Calculated properties

crystal; space group; system; functional; remark; atomic volume [A^3/atom]; measured
ordered GaTe0.5S0.5; P63mc; biaxially strained by +2.4% in the (0001) plane; rVV10; -; 27.9; -
Ta2WSiC4; P3m1; biaxially strained by +1.6% in the (0001) plane; OFR2; -; 13.1; -
Cu2TlAlSeS3; P1; -; r²SCAN; -; 21.0; -
Na2BeGeS4; I-4; -; PET-MAD-S 1.6 (machine-learned potential); -; 20.7; -
Ti2ZrNi; P4/mmm; -; vdW-DF-cx; -; 16.1; -
Be2Hg2STe3; Pmm2; biaxially strained by -1% in the (001) plane; r²SCAN; -; 26.0; -
CaBi; P63/mmc; +1.6% biaxial strain in the (0001) plane; r²SCAN; -; 35.8; -
PrNiB2; Amm2; -; MACE-MPA-0 (machine-learned potential); "not the ground state; doubtful: it relaxed to a cell whose proportions differ from the given one's by over 8%"; 14.8; -
ordered In0.5Al0.5P; R3m; -; GGA-PBEsol; -; 22.8; -
TaTiSi2; Amm2; -; r²SCAN+SOC; -; 14.9; -
Na2LiInBr2Cl4; P1; +0.8% uniaxial strain along [100]; GGA-PBEsol; -; 26.5; -
ZrVRu2; Fm-3m; -; optB88-vdW; -; 15.6; -
LiZrNO; Pmmn; -; r²SCAN; -; 10.9; -
Nb5VMo2; C2; -; PET-OMAD-S (machine-learned potential); -; 16.4; -
ordered FeSi0.75Ge0.25; Im-3m; -; PET-OMat-S (machine-learned potential); -; 10.8; -
BaScCu2Ge2; P-3m1; -; PET-OMat-S (machine-learned potential); -; 21.1; -
Sn3Si2; R3m; -; r²SCAN; -; 28.7; -
HfPtSe3Te; P3m1; biaxially strained by +1.5% in the (0001) plane; optB88-vdW; -; 26.2; -
Ti5Te; C2/m; -; SOGGA; -; 17.0; -
MgZn2O3; Imm2; -; GGA-PBEsol; -; 11.8; -
KRhF6; R-3; -; HISS; -; 15.5; -
Ni2Si3; P63/mmc; -; r²SCAN; -; 12.8; -
YInSSe; R3m; -; r²SCAN; -; 27.8; -
CaN6; Fddd; -; HSE06; -; 13.4; -
AuAg3In2; Pm; -; SOGGA11; -; 20.2; -
CaZn2AlGa; F222; -; LDA; -; 17.8; -
EuOH; R-3m; -; PET-OMat-S (machine-learned potential); -; 14.1; -
HfSiCSn; P3m1; -; MACE-MPA-0 (machine-learned potential); -; 18.7; -
VW2; C2/m; -; HSE06; -; 14.9; -
B3P2Sb; P3m1; biaxially strained by +0.75% in the (0001) plane; AM05; -; 13.8; -
indium(III) phosphide (InP); P63/mmc; under an applied pressure of 2 GPa; GFN1-xTB (tight binding); -; 20.2; InP (F-43m) at ambient pressure: volume 25.03 Å³/atom (diffraction)
HfVTa4Nb4; P-1; -; PET-OMAD-S (machine-learned potential); -; 17.5; -